## PdS6Cl2 (Cmce)
vdW-DF3-opt2 results
volume: 22.7 Å³/atom

## Sc2O3 (P-3m1), no spin
HSE06+D3 results
volume: 10.7 Å³/atom
experiment: Sc2O3 (Ia-3): volume = 11.80 Å³/atom (diffraction)

## Ca5Sb3F (Pnma)
r2SCAN results
volume: 27.9 Å³/atom

## NdCuO2 (P63/mmc)
r2SCAN results
volume: 17.2 Å³/atom
experiment: NdCuO2 (R-3m): volume = 16.99 Å³/atom (diffraction)

## CsPd2TlGe2 (P4mm)
r2SCAN+rVV10 results
volume: 25.9 Å³/atom

## GeAsSe (Pnna)
r2SCAN+D4 results
volume: 25.9 Å³/atom
experiment: volume = 24.94 Å³/atom (diffraction)

## ZrNi2Al5 (I4/mmm)
r2SCAN results
volume: 14.5 Å³/atom

## Ti3Nb2Ge3 (P21/m)
r2SCAN results
volume: 16.1 Å³/atom

## Ga2SnS5 (Imm2)
r2SCAN+rVV10 results
volume: 23.1 Å³/atom

## Rb4ICl3 (Im-3m)
r2SCAN+rVV10 results
volume: 33.1 Å³/atom

## Ca3H2CO4 (C2)
r2SCAN results
volume: 10.8 Å³/atom

## MgAg2Zn (Fm-3m)
r2SCAN results
volume: 16.6 Å³/atom
experiment: volume = 16.78 Å³/atom (diffraction)

## Nb2NiSi2 (Cm)
r2SCAN results
volume: 14.5 Å³/atom

## BaLa2Au3Ge3 (P-6m2), no spin
PBE results
volume: 25.7 Å³/atom

## AcSnI (P-3m1)
r2SCAN+rVV10 results
volume: 39.8 Å³/atom

## LuZr2Mo6 (P-3m1)
PBE results
volume: 18.6 Å³/atom

## Y2GaBr (P-3m1)
r2SCAN results
volume: 27.6 Å³/atom

## KLaTe2 (R-3m)
r2SCAN+rVV10 results
volume: 38.5 Å³/atom
experiment: volume = 38.36 Å³/atom (diffraction)

## CsAu5Sn4 (P-3m1)
PBE results
volume: 28.6 Å³/atom

## LiTiO(PO4) (Pna21)
r2SCAN results
volume: 13.2 Å³/atom
experiment: LiTiO(PO4) (Pnma): volume = 10.67 Å³/atom (diffraction)

## MgMo2CN2 (P63/mmc)
r2SCAN results
volume: 9.9 Å³/atom

## Cs2IBr (Fm-3m)
r2SCAN+rVV10 results
volume: 43.0 Å³/atom

## Nb4FeP (P4/mcc)
r2SCAN results
volume: 15.8 Å³/atom

## BaPtCd (P4/nmm)
r2SCAN results
volume: 27.3 Å³/atom